Computed values

Crystal, Space group, System, experimental value, Method, Result
Nb6Sr3Si4O26, P31m, -, -, DFT (r2SCAN), D_calc 4.23 g/cm^3; energy above the convex hull of competing phases 17 meV atom⁻¹; cohesive energy (E_coh) 6.58 eV atom⁻¹
CsPt3Pb4, R-3m, -, -, DFT (r2SCAN), volume per atom 32 Å^3/atom
ScAc3O6 (scandium actinium oxide), R3, -, -, r2SCAN with independent particles and HSE06's gap, Abbe number (νd) 37.1
YLuB2O6, P-1, -, -, DFT (r2SCAN), D_calc 5.94 g/cm^3; energy above the convex hull of competing phases 0 meV atom⁻¹; cohesive energy (E_coh) 7.14 eV atom⁻¹
Ca3MgSi2 (calcium magnesium silicide), P2_1/m, -, -, r2SCAN+rVV10, energy above the convex hull of competing phases 16 meV atom⁻¹
NdAu2Si2 (neodymium gold silicide), I4/mmm, -, volume = 18.63 Å³/atom (diffraction), DFT (r2SCAN), volume per atom 19 Å^3/atom
Ba-Pd-Al compound BaPd2Al5, Immm, "wavelength: 633, thickness: 10", -, "PBEsol, from the optical spectrum", free-carrier plasma energy 4.79 eV
fluorite-type Al2Cu, Fm-3m, -, -, "r2SCAN, from the optical spectrum", free-carrier plasma energy 8.18 eV
Ta-Pt-Ga-Al compound Ta2Pt2GaAl, Cmcm, -, -, hybrid DFT (HSE06), magnetic moment per atom 0.0 μB per atom
Y3ScGe3 (yttrium scandium germanide), R3c, -, -, "r2SCAN, from the Fermi surface", average plasma frequency ωp 0.62 eV
AlB2-type VB2, P6/mmm, -, -, time-dependent r2SCAN, energy loss at the strongest EEL peak by time-dependent density functional theory 25.6 eV
Li-Sr-Bi compound Li4SrBi2, P6_3/mmc, "temperature: 600, bands: hse06, doping: 20", -, "Boltzmann transport at a constant relaxation time (r2SCAN's bands fitted to HSE06's, with spin-orbit coupling)", "Seebeck coefficient at 600 K and an electron concentration of 10²⁰ cm⁻³ in the constant relaxation time approximation -257 uV/K; inertial (conductivity) effective mass at 600 K with 10²⁰ electrons/cm³ 0.63 m0; n-type Nv*K* at 600 K and a carrier density of 10²⁰ cm⁻³ 4.4; n-type PF_max (600 K, τ = 10 fs) 36.2 μW/(cm K²); (S²σ)_max for electron doping along the highest-PF axis (CRTA, τ = 10 fs, T = 600 K) 62.3 μW/(cm K²); n-type power factor anisotropy at 600 K (best-axis peak over worst-axis value at the same doping) 2.7"
AgCl, Pm-3m, -, -, DFT (r2SCAN), magnetic moment per atom 0.0 μB per atom
RbZn4As3 (rubidium zinc arsenide), R-3m, -, "RbZn4As3 (P4/mmm): band gap = 0.58 eV (polycrystal, Arrhenius fit of intrinsic resistivity above 595 K)", hybrid DFT (HSE06), calculated E_gap 0.6 eV
HfLiON, Pmmn, -, -, DFT (r2SCAN), me* 0.41 m0
K2Zn2AlAs3 (potassium zinc aluminum arsenide), Pm, -, -, DFT (r2SCAN), volume per atom 25 Å^3/atom